Computed values

GFN1-xTB (tight binding) gives Ga2InAs3 (Cm) a shear modulus (Hill average) of 24.55 GPa and a Young's modulus (Hill average) of 64.88 GPa.

SevenNet-l3i5+D3(BJ) (machine-learned potential) gives In2Sc2YN5 (C2/m) a shear modulus (Hill average) of 96.58 GPa, a Young's modulus (Hill average) of 246.1 GPa, a Poisson's ratio (Hill average) of 0.274, a longitudinal speed of sound in a polycrystal of 6.991 km/s, a transverse speed of sound in a polycrystal of 3.900 km/s and an elastic Debye temperature of 556.9 K.

rVV10 gives boron nitride (P-6m2) a shear modulus (Hill average) of 92.88 GPa, a Young's modulus (Hill average) of 227.0 GPa, an elastic constant C11 of 864.9 GPa, an elastic constant C12 of 190.6 GPa, an elastic constant C13 of -1.05 GPa and an elastic constant C33 of 36.43 GPa. Experimentally, BN (cubic, F-43m) has a shear modulus of 405 GPa (polycrystal, 298 K, binderless sintered, grain size 2-12 um). Experimentally, BN (α, P63/mmc) has a Young's modulus of 33.73 GPa (ceramic, 298 K, hot-pressed, perpendicular to pressing direction).

GGA-PBEsol predicts that SnAu2Sc2Ge (P-4m2) has a shear modulus (Hill average) of 47.49 GPa, a Young's modulus (Hill average) of 123.7 GPa, an energy of mixing from ScAuSn and ScAuGe in the F-43m structure of 13.24 meV/atom, a Poisson's ratio (Hill average) of 0.303, a longitudinal speed of sound in a polycrystal of 4.338 km/s and a transverse speed of sound in a polycrystal of 2.308 km/s.

rigid-ion Morse (force field) gives Sn2Zn3MgSi2O12 (R3) a shear modulus (Hill average) of 67.88 GPa, a Young's modulus (Hill average) of 177.9 GPa, an elastic constant C11 of 324.6 GPa, an elastic constant C12 of 139.1 GPa, an elastic constant C13 of 66.45 GPa and an elastic constant C33 of 248.2 GPa.

PET-OMat-S (machine-learned potential) gives HgZn2Cd9S12 (Cm) a shear modulus (Hill average) of 18.89 GPa, a Young's modulus (Hill average) of 50.78 GPa, a highest zone-centre vibration of the computed cell of 288.7 cm⁻¹, an energy of mixing from Cd3ZnS4 and Cd3HgS4 in the Cm structure of -2.489 meV/atom, a Poisson's ratio (Hill average) of 0.344 and a longitudinal speed of sound in a polycrystal of 4.092 km/s.

SevenNet-l3i5 (machine-learned potential) gives yttrium platinum antimonide (F-43m) a shear modulus (Hill average) of 37.52 GPa, a Young's modulus (Hill average) of 100.0 GPa, an elastic constant C11 of 147.0 GPa, an elastic constant C12 of 76.02 GPa, an elastic constant C44 of 38.94 GPa and a Poisson's ratio (Hill average) of 0.333.

EAM (force field) gives L10 PtPd a shear modulus (Hill average) of 63.98 GPa, a Young's modulus (Hill average) of 177.8 GPa, an energy of mixing from Pt and Pd in the Fm-3m structure of 12.12 meV/atom, a Poisson's ratio (Hill average) of 0.390, a longitudinal speed of sound in a polycrystal of 4.566 km/s and a transverse speed of sound in a polycrystal of 1.941 km/s.

EAM (force field) predicts that W3TaTi2 (P3m1) has a shear modulus (Hill average) of 85.88 GPa, a Young's modulus (Hill average) of 223.0 GPa, an elastic constant C11 of 319.5 GPa, an elastic constant C12 of 123.5 GPa, an elastic constant C13 of 107.6 GPa and an elastic constant C33 of 343.4 GPa.

MACE-MPA-0+D3(BJ) (machine-learned potential) predicts that SnSiO4 (Pc) has a shear modulus (Hill average) of 24.96 GPa, a Young's modulus (Hill average) of 60.92 GPa, a highest zone-centre vibration of the computed cell of 1034 cm⁻¹, a Poisson's ratio (Hill average) of 0.221, a longitudinal speed of sound in a polycrystal of 4.315 km/s and a transverse speed of sound in a polycrystal of 2.583 km/s.

MACE-MPA-0 (machine-learned potential) gives CsCl-type LiHg (Pm-3m) a shear modulus (Hill average) of 17.99 GPa, a Young's modulus (Hill average) of 44.74 GPa, an elastic constant C11 of 42.01 GPa, an elastic constant C12 of 22.59 GPa, an elastic constant C44 of 27.17 GPa and a Poisson's ratio (Hill average) of 0.243.

PET-OMat-S (machine-learned potential) gives Al4In2As3P3 (P3m1) a shear modulus (Hill average) of 34.37 GPa, a Young's modulus (Hill average) of 87.75 GPa, an elastic constant C11 of 111.9 GPa, an elastic constant C12 of 44.35 GPa, an elastic constant C13 of 36.04 GPa and an elastic constant C33 of 133.3 GPa.

PET-OMAD-S (machine-learned potential) predicts that Al3PAs2 (I-4m2) has a shear modulus (Hill average) of 37.45 GPa, a Young's modulus (Hill average) of 95.77 GPa, an elastic constant C11 of 130.8 GPa, an elastic constant C12 of 30.87 GPa, an elastic constant C13 of 55.27 GPa and an elastic constant C33 of 104.8 GPa.

SevenNet-l3i5 (machine-learned potential) gives WTiCN (P3m1) a shear modulus (Hill average) of 147.2 GPa, a Young's modulus (Hill average) of 391.0 GPa, an elastic constant C11 of 623.0 GPa, an elastic constant C12 of 312.8 GPa, an elastic constant C13 of 232.1 GPa and an elastic constant C33 of 617.8 GPa.

PET-OMAD-S (machine-learned potential) predicts that Rb3Cs3Cl3IBr2 (Cmm2) has a shear modulus (Hill average) of 8.60 GPa, a Young's modulus (Hill average) of 21.96 GPa, a highest zone-centre vibration of the computed cell of 118.1 cm⁻¹ and an energy of mixing from CsRbClBr and CsRbClI in the P4mm structure of 4.688 meV/atom.

GGA-PBEsol gives SnGe2Si3N8 (Pm) a shear modulus (Hill average) of 78.88 GPa and a Young's modulus (Hill average) of 205.2 GPa.

MACE-MPA-0 (machine-learned potential) predicts that Pt5Co3GeSi7 (Pm) has a shear modulus (Hill average) of 77.57 GPa, a Young's modulus (Hill average) of 203.9 GPa and a Poisson's ratio (Hill average) of 0.315.

GGA-PBEsol predicts that SnCs2Br5Cl (I4mm) has a shear modulus (Hill average) of 6.20 GPa, a Young's modulus (Hill average) of 15.67 GPa, a highest zone-centre vibration of the computed cell of 268.9 cm⁻¹, an energy of mixing from Cs2SnCl6 and Cs2SnBr6 in the Fm-3m structure of 2.128 meV/atom, a Poisson's ratio (Hill average) of 0.264 and a longitudinal speed of sound in a polycrystal of 2.099 km/s.

PET-OMAD-S (machine-learned potential) predicts that Zn4TeS2Se (Pm) has a shear modulus (Hill average) of 27.36 GPa, a Young's modulus (Hill average) of 71.69 GPa, a highest zone-centre vibration of the computed cell of 301.8 cm⁻¹, an energy of mixing from Zn4S3Se and Zn4Te3Se in the Amm2 structure of 40.41 meV/atom, a Poisson's ratio (Hill average) of 0.310 and a longitudinal speed of sound in a polycrystal of 4.461 km/s.

MACE-MPA-0 (machine-learned potential) gives potassium bismuthate (R-3) a shear modulus (Hill average) of 20.76 GPa, a Young's modulus (Hill average) of 54.04 GPa, an elastic constant C11 of 95.31 GPa, an elastic constant C12 of 47.22 GPa, an elastic constant C13 of 16.74 GPa and an elastic constant C33 of 70.59 GPa.

PET-OMAD-S (machine-learned potential) predicts that HgTe (F-43m) has a shear modulus (Hill average) of 8.70 GPa, a Young's modulus (Hill average) of 24.23 GPa, an elastic constant C11 of 42.45 GPa, an elastic constant C12 of 34.89 GPa, an elastic constant C44 of 15.05 GPa and a Poisson's ratio (Hill average) of 0.392. In experiments on it, the shear modulus is 14.7 GPa, the Young's modulus is 39.4 GPa (290 K, Hill average from single-crystal stiffnesses), the C11 is 53.6 GPa (zinc blende, 300 K), the C12 is 38.1 GPa (zincblende, 290 K), the C44 is 21.16 GPa (single crystal, 290 K, ultrasonic) and the Poisson's ratio is 0.35 (290 K, Hill average from single-crystal stiffnesses).

MACE-MPA-0 (machine-learned potential) gives GeSn4SiN8 (Pm) a shear modulus (Hill average) of 38.58 GPa, a Young's modulus (Hill average) of 106.0 GPa, a highest zone-centre vibration of the computed cell of 811.3 cm⁻¹, an energy of mixing from GeSi5N8 and GeSn5N8 in the Pm structure of 16.90 meV/atom, a Poisson's ratio (Hill average) of 0.373 and a Vickers hardness (empirical estimate) of 5.826 GPa.

MACE-MPA-0 (machine-learned potential) gives Ni2GeSi (P21/m) a shear modulus (Hill average) of 65.96 GPa, a Young's modulus (Hill average) of 172.5 GPa, a Poisson's ratio (Hill average) of 0.308, a longitudinal speed of sound in a polycrystal of 5.817 km/s, a transverse speed of sound in a polycrystal of 3.065 km/s and an elastic Debye temperature of 435.1 K.

PET-OMAD-S (machine-learned potential) predicts that Sn2Cd2As3P (C2) has a shear modulus (Hill average) of 25.49 GPa, a Young's modulus (Hill average) of 66.22 GPa, a highest zone-centre vibration of the computed cell of 316.1 cm⁻¹, an energy of mixing from CdSnP2 and CdSnAs2 in the I-42d structure of 1.267 meV/atom, a Poisson's ratio (Hill average) of 0.299 and a longitudinal speed of sound in a polycrystal of 4.027 km/s.